orthorhombic Mg3AsBi in Cmme, No. 67; DFT-PBE; cell volume per atom: 27.3 Å3/atom
β-bismuth(I) iodide, (100) plane strained biaxially by +0.5%; r2SCAN+D3(BJ); lattice parameter a: 14.77 Å; cell length b: 4.400 Å; lattice parameter c: 10.66 Å; D_calc: 6.789 g cm⁻³; average nearest-neighbor distance: 3.084 Å; shortest I–neighbor distance in the first coordination shell: 3.113 Å [experiment: BiI (beta, monoclinic base-centred, C2/m): a = 14.353, b = 4.423, c = 10.476 Å (single crystal, 296 K, single-crystal X-ray diffraction, on the paper's own axes)]
orthorhombic LiGaAsCl in I2_12_12_1, No. 24; DFT-PBEsol; computed VBM–CBM gap: 1.10 eV
trigonal TiTa2Ni3 in P-3, No. 147; DFT-PBE; lattice parameter a: 7.365 Å; lattice parameter c: 5.406 Å